ErHoCoAl5 (space group R3m) by DFT (PBE) → a-axis lattice constant 6.130 Å, c-axis lattice parameter 41.10 Å
LiAgCl2 (space group R-3m), uniaxially strained by -3% along [0001] by PBE0@PBE → calculated smallest direct gap 5.311 eV
cubic SrVO3 (space group Pm-3m), spins ferromagnetic by r2SCAN meta-GGA → density of states N(E) averaged over approximately EF ± 0.4 eV 0.304 states/eV per atom, electron spin polarization in an energy window around EF 87.72 %
CaCdZn10 (space group P6/mmm) by r2SCAN meta-GGA (remark: doubtful) → density of states N(E) averaged over approximately EF ± 0.4 eV 0.324 states/eV per atom
PtCu2Al6 (space group P-3m1) by PET-OMat-S (machine-learned potential) (remark: without LO-TO splitting) → highest Γ-point phonon frequency 283 1/cm
ZrTiSi2O8 (space group P321), ordering with P321 symmetry, 0% of pairs unlike by MACE-MPA-0 (machine-learned potential) → average volume per atom 20.0 Å³/atom
BaCu3Ga4 (space group P4/mmm), +1.5% biaxial strain parallel to (001) by PW91 → density of states N(E) averaged over approximately EF ± 0.2 eV 0.453 states/eV per atom
Sr2CaSn3O9 (space group P4/mmm), at 4.5 GPa by r2SCAN meta-GGA → CBM effective mass 0.25 m_e
Na3SI (space group Pm-3m), started as R32 by HSE06 hybrid DFT → calculated smallest direct gap 3.475 eV
VW (space group I41/amd) by DFT (PBEsol) → a-axis lattice constant 6.135 Å, c-axis lattice parameter 6.121 Å, density ρ 13.54 g/cm3, mean NN distance 2.655 Å, smallest first-neighbour distance of tungsten 2.655 Å, longest center-to-vertex distance in the W coordination polyhedron 2.655 Å
NbW3S8 (space group Imm2) by GFN1-xTB (tight binding) → average volume per atom 16.9 Å³/atom
Ni7Al2Ga2 (space group P-6m2) by DFT (PBEsol) (remark: doubtful: it includes the strain energy of another functional's geometry) → E_form -0.36 eV per atom
Pb2FeTaO6 (space group Fm-3m), NSP calculation by revTPSS (remark: doubtful: it includes the strain energy of another functional's geometry) → ΔE relative to the FM-initialized calculation 492.0 meV per Fe atom
CdSn3O4 (space group Pmm2) by r2SCAN+D3(BJ) → average volume per atom 16.8 Å³/atom
CrFeCoSi (space group F-43m), under 10 GPa by DFT (PBE) → average volume per atom 10.8 Å³/atom
ordered Ge0.5Si0.5O2 (space group Cmmm), under 6 GPa by SCAN → calculated VBM–CBM gap 3.64 eV
Ti2Mo4Co7 (space group R3m) by MACE-MPA-0 (machine-learned potential) → arithmetic mean of the Voigt and Reuss shear moduli 78.81 GPa, VRH-averaged elastic modulus E 209.2 GPa, elastic modulus C11 313.7 GPa, elastic modulus C12 152.1 GPa, elastic modulus C13 136.8 GPa, elastic modulus C33 337.3 GPa
Al3As2Sb (space group I-4m2) by DFT (PBEsol) → direction-averaged hole mass mh (harmonic mean) 0.206 m_e, arithmetic mean of the Voigt and Reuss shear moduli 34.94 GPa, VRH-averaged elastic modulus E 88.88 GPa, elastic modulus C11 119.1 GPa, elastic modulus C12 27.54 GPa
In2Te3, sheet, on the lattice of Sb2Te3 by DFT (PBEsol) → mean NN distance 2.914 Å, thickness excluding van der Waals radii 6.917 Å, average of the 6 shortest interatomic distances from the In site 2.996 Å
Cs3Sb (space group Fm-3m), at 2 GPa by DFT-LDA → average volume per atom 38.3 Å³/atom
ScGa3Al2N6 (space group Cm) by PET-OMAD-S (machine-learned potential) → arithmetic mean of the Voigt and Reuss shear moduli 83.98 GPa, VRH-averaged elastic modulus E 217.4 GPa
Cs2SnPbI6 (space group P4/m) by GW (G0W0@PBE) → calculated VBM–CBM gap 1.60 eV; vs measured: Cs2SnPbI6 (alloy, Pnma): band gap = 1.35 eV (film, optical absorption onset)
GaAl2PAs2 (space group P3m1), -1% biaxial strain in the (0001) plane by WC → average volume per atom 21.8 Å³/atom
Fe2AsI, nanosheet, uniaxial ΔL/L0 = +0.5% along the in-plane direction orthogonal to a shortest lattice vector by rVV10 → density of states N(E) averaged over approximately EF ± 0.2 eV 0.669 states/eV per atom, electron spin polarization in an energy window around EF 3.41 %, maximum site-projected spin moment 2.433 μB